We ran r²SCAN+D4, with HSE06's ε∞ on GdScO3 (Pnma) and found that its static dielectric constant is 25.3. Measurements on it find a static permittivity of 23.8 (capacitance at room temperature).
We ran LDA on CaV2O6 (C2/m) and found that its static dielectric constant is 11.8. Experimentally, it has a static permittivity of 10.2 (ceramic, microwave frequency).
We ran HSE06 on spinel ZnCr2O4 and found that its static dielectric constant is 9.2.
When rock-salt CaO (Fm-3m, No. 225) is calculated with r²SCAN+D3, the static dielectric constant is 13.5. Measurements on it find a static permittivity of 11.1 (infrared dielectric response).